DFT results

Within HSE06, Cr2MoO6 [P4_2/mnm] is found to have a net magnetic moment μ of 0.00 μB/atom.

defect chalcopyrite ZnGa2Se4 [I-4] was studied in a fit to the RPA's screening (on r2SCAN's bands), where its range-separation parameter μ equals 1.21 Å⁻¹.

AlF3Rb [Fm-3m] was studied in HSE06, where its theoretical minimum direct band gap equals 4.85 eV.

Ba2Sb [I4/mmm] was studied in r2SCAN+rVV10, where its mean atomic volume equals 42.6 A^3/atom.

PdRh [P-3m1] was studied in r2SCAN, where its formation energy from the elements equals 0.07 eV/atom.

BaU2Po6 [Immm] was studied in PBE, where its mean atomic volume equals 38.0 A^3/atom.

Within HSE06, Ca2BN2(N3) [I-4m2] is found to have a theoretical minimum direct band gap of 3.76 eV.

Within r2SCAN, EuOs2 [Fd-3m] is found to have a bulk modulus B0 of 192 GPa.

Na3CuFeO4 [C2221] (transition: Curie) was studied in r2SCAN linear response, where its θCW (linear response) equals -27 K, its linear-response magnon bandwidth W equals 337 meV and its spin wave stiffness coefficient calculated by the linear-response method equals 228 meV Å².

full-Heusler AlFe2Nb [Fm-3m] was studied in HSE06, where its theoretical band gap equals 1.18 eV.

CoCsF6K [F-43m] was studied in r2SCAN, where its net magnetic moment μ equals 0.00 μB/atom.

Within r2SCAN+U, Na3O4V [Pmn2_1] is found to have a formation energy from the elements of -2.29 eV/atom. Experiment gives Na3O4V (phase not stated) a formation enthalpy of -420 kcal/mol (298 K).

Within r2SCAN+rVV10, ClNbO2 [P2_1/m] is found to have a ρ of 3.65 g/cc, an E_hull (compound itself excluded from the hull) of 16 meV/atom and an atomization energy per atom of 5.96 eV/atom.

K2O8P2Zr [P-3] was studied in r2SCAN, where its mean atomic volume equals 16.1 A^3/atom.

C2Hf2N5Sc5 [R-3m] (ISPIN = 1) was studied in r2SCAN, where its ρ equals 6.80 g/cc, its atomization energy per atom equals 6.94 eV/atom and its D(EF) equals 0.07 per eV per atom.

Na3CoF6 [P21/c] was studied in r2SCAN+U, where its ρ equals 3.31 g/cc and its E_hull (compound itself excluded from the hull) equals -31 meV/atom.

F12Li2Mn5 [C2/m] was studied in PBE, where its ρ equals 3.38 g/cc, its E_hull (compound itself excluded from the hull) equals 64 meV/atom and its atomization energy per atom equals 4.33 eV/atom.

Within rev-vdW-DF2, BiI2STl [P2_1/m] is found to have a theoretical band gap of 1.61 eV.

Within r2SCAN, Ni4Y5 [Immm] is found to have a shear modulus μ of 20 GPa and an elastic modulus of 55 GPa.

Within r2SCAN+rVV10, GdPtZn2Ga2 [Cmcm] is found to have a ρ of 9.77 g/cc, an atomization energy per atom of 3.93 eV/atom and a D(EF) of 0.316 per eV per atom.

Within r2SCAN+U, BiCrO3 [R-3] is found to have a formation energy from the elements of -1.84 eV/atom.

Within r2SCAN, CrO6Sc2W [R32] is found to have a net magnetic moment μ of 0.00 μB/atom.

B4Li2O7 [C2] was studied in DD-r2SCANH, where its DD-r2SCANH minimum direct gap minus fundamental gap equals 0.02 eV.

Br5Cs3Mg [I4/mcm] (gap: HSE06, wavelength: 589, thickness: 500) was studied in an independent-particle absorption spectrum (r2SCAN+rVV10, shifted to HSE06's gap), where its Vd equals 38.2.

GaO4Ta [Pca2_1] was studied in HSEsol, where its theoretical minimum direct band gap equals 4.61 eV, its theoretical SOC-corrected band gap equals 4.36 eV, its ρ equals 9.07 g/cc and its E_hull (compound itself excluded from the hull) equals 86 meV/atom. As measured, GaO4Ta (P2/c) has a band gap of 4.61 eV (powder, diffuse reflectance).

Lu2O2Se [P-3m1] was studied in HSE06, where its theoretical band gap equals 3.06 eV.

Within r2SCAN+U, O5V4 [C2/m] is found to have a formation energy from the elements of -2.34 eV/atom.

Within r2SCAN, Na3O3Pr [P6_3/mmc] is found to have a ρ of 3.67 g/cc.

Al4NiSc [Cmcm] was studied in r2SCAN, where its ρ equals 3.66 g/cc, its E_hull (compound itself excluded from the hull) equals 32 meV/atom, its atomization energy per atom equals 4.37 eV/atom and its D(EF) equals 0.32 per eV per atom.

TeS2 [C2] was studied in r2SCAN+rVV10, where its formation energy from the elements equals 0.05 eV/atom.

LaNiO3 [R-3c] was studied in a Pourbaix diagram (r2SCAN+U, with tabulated energies of ions and oxides), where its maximum percentage of non-O, non-H atoms lost to dissolution or gas evolution at pH 14 from 0.6 to 1.5 V equals 50 %, its volume ratio of oxygen-containing solid products to the parent phase at its least stable potential between 0.6 and 1.5 V at pH 14 equals 1.3 and its largest thermodynamic driving force for aqueous decomposition at pH 14 over the 0.6 to 1.5 V potential window equals 0.19 eV/atom.

Within r2SCAN+rVV10, Cs4IrSbCl12 [P4/mmm] (remark: the magnetic order is undecided) is found to have a net magnetic moment μ of 0.02 μB/atom.